Relaxed structures from a DFT study of 2H-WSe2 (P63/mmc) with Mo on 4.17% of the W sites (6.7×10²⁰ cm⁻³); bulk layered crystal, periodic array of neutral dopants, at the undoped r2SCAN+rVV10 lattice

They can include metastable forms, forms that only their symmetry keeps from distorting, and reference structures, such as a clean host or a free molecule. Many lattices were held, and may come from another functional.

A doped cell (1 Mo, 48 Se and 23 W atoms), relaxed in r2SCAN+rVV10 on the undoped crystal's lattice:
72
Lattice="-9.9001 -5.7158 0 -9.9001 5.7158 0 0 0 -13.1509" pbc="T T T"
Se -13.192 -1.909 -11.534
Se -9.894 -1.908 -11.534
Se -6.595 -1.913 -11.534
Se -18.147 0.945 -11.533
Se -14.845 0.946 -11.533
Se -8.24 0.946 -11.535
Se -4.94 0.944 -11.532
Se -1.643 0.949 -11.533
Se -11.542 0.951 -11.533
Se -13.194 3.804 -11.533
Se -9.891 3.804 -11.534
Se -6.59 3.802 -11.534
W -13.189 -3.815 -9.865
W -9.897 -3.814 -9.865
W -14.842 -0.96 -9.865
W -11.543 -0.955 -9.865
W -8.243 -0.958 -9.865
W -4.942 -0.965 -9.865
W -16.496 1.897 -9.865
W -13.196 1.904 -9.866
W -9.888 1.902 -9.866
W -6.591 1.898 -9.865
Mo -11.543 4.757 -9.867
W -8.243 4.753 -9.866
Se -13.191 -1.909 -8.196
Se -9.894 -1.908 -8.196
Se -6.595 -1.914 -8.196
Se -18.147 0.945 -8.198
Se -14.845 0.946 -8.197
Se -8.241 0.946 -8.196
Se -4.939 0.944 -8.198
Se -1.643 0.948 -8.198
Se -11.543 0.952 -8.198
Se -13.194 3.804 -8.198
Se -9.892 3.805 -8.199
Se -6.591 3.803 -8.197
Se -9.9 -3.81 -4.957
Se -6.601 -3.811 -4.957
Se -14.85 -0.952 -4.957
Se -11.55 -0.952 -4.957
Se -8.25 -0.952 -4.957
Se -4.95 -0.953 -4.957
Se -1.65 -0.953 -4.957
Se -13.2 1.906 -4.957
Se -9.9 1.906 -4.957
Se -6.6 1.905 -4.957
Se -3.3 1.905 -4.957
Se -8.25 4.763 -4.957
W -8.25 -4.763 -3.288
W -13.2 -1.905 -3.289
W -9.9 -1.905 -3.289
W -6.6 -1.905 -3.289
W -3.3 -1.905 -3.288
W -14.85 0.953 -3.289
W -11.55 0.953 -3.288
W -8.25 0.953 -3.288
W -4.95 0.953 -3.289
W -1.65 0.953 -3.288
W -9.9 3.811 -3.288
W -6.6 3.811 -3.288
Se -9.9 -3.81 -1.62
Se -6.6 -3.81 -1.62
Se -14.85 -0.952 -1.62
Se -11.55 -0.952 -1.62
Se -8.25 -0.953 -1.62
Se -4.95 -0.953 -1.62
Se -1.65 -0.952 -1.62
Se -13.2 1.906 -1.62
Se -9.9 1.905 -1.619
Se -6.6 1.905 -1.62
Se -3.3 1.906 -1.62
Se -8.25 4.763 -1.619
